Calculated properties

* β-Ag₂Te (P2₁/c): revPBE+D3 unit cell dimension a 7.960 Å, unit cell dimension b 4.345 Å, lattice constant c 8.978 Å, β 123.76 deg; vs expt.: a = 8.162, b = 4.467, c = 8.973 Å (monoclinic beta phase, P21/c setting, on the paper's own axes)